First-principles data

FeCo (Cmmm) by DFT-PBEsol (remark: doubtful) => magnetic moment 2.1 μB per atom; vs lab value: FeCo (CsCl type (B2), Pm-3m): saturation moment per atom = 2.35 μB (atomically ordered)
PbCuF6 (P-1), shear strain of +0.75% between the [001] and [100] directions by HSEsol => magnetic moment 0.1 μB per atom
NbRuSr2O6 (I4/m), (001) plane strained biaxially by -0.8% by DFT (r2SCAN) => magnetic moment 0.1 μB per atom
V2ErYO8 (I-4), (001) plane strained biaxially by +3% by hybrid DFT (HSE06) => magnetic moment 0.2 μB per atom
Ni3PtFe3 (R3m), (0001) plane strained biaxially by -1.2% by DFT-PBE => magnetic moment 1.5 μB per atom
NiAgIr6 (P-6m2) by DFT (LDA) => magnetic moment 0.1 μB per atom
CrNa2OF4 (Cmcm) by PBE+U => magnetic moment 0.2 μB per atom
antiperovskite MgCCo3 by DFT-PBEsol => magnetic moment 0.2 μB per atom
AlAg2Co (P3m1), external pressure of 15 GPa by DFT-PBEsol => magnetic moment 0.2 μB per atom
FeMnB8 (P2/m) by revPBE => magnetic moment 0.0 μB per atom
Nb5Mn5Si6 (P31m), at 4 GPa by DFT-PBE => magnetic moment 0.5 μB per atom
Ni6CoPd (P4/mmm) by DFT-PBE => magnetic moment 0.7 μB per atom
NiPdCo (P3m1), (11-20) plane strained biaxially by +3% by DFT-PBEsol => magnetic moment 0.9 μB per atom
Mn2MgSe3 (Cmcm), +3% biaxial strain in (001), no Poisson relaxation by DFT-PBEsol => magnetic moment 0.0 μB per atom
alpha-ferrous sulphate (Cmcm), ferromagnetic by PBE+U => magnetic moment 0.7 μB per atom
InCo2Ge (Fm-3m) by DFT (r2SCAN) => magnetic moment 0.4 μB per atom
Pt3Co3Mg2C2 (P-4m2) by DFT-PBEsol => magnetic moment 0.3 μB per atom
Mn2AsCl (P4mm), +4.5% shear strain between [110] and [001] by rev-vdW-DF2 => magnetic moment 0.0 μB per atom
Cr3LiO8 (Pnnm), uniaxial strain ε = -1% along [001] by r2SCAN0 (remark: not the ground state) => magnetic moment 0.2 μB per atom
Fe2Ge3Si (Fmm2), +1.5% shear strain between [001] and [010] by DFT-PBE => magnetic moment 0.0 μB per atom
Cu4Ni3 (I4/mmm) by DFT (LDA) => magnetic moment 0.1 μB per atom
CdVO3 (Cmcm), started as Cmcm by B3LYP => magnetic moment 0.2 μB per atom; vs lab value: CdVO3 (Pnma): net moment = 0.2 μB/atom (roughly, at 2 K, by SQUID magnetometry, on a polycrystal)
Mn2CuAl (Pmmm), +0.75% shear strain between [010] and [100] by DFT (LDA) => magnetic moment 1.1 μB per atom
VTiBa2S6 (P-3m1) by DFT-PBE => magnetic moment 0.0 μB per atom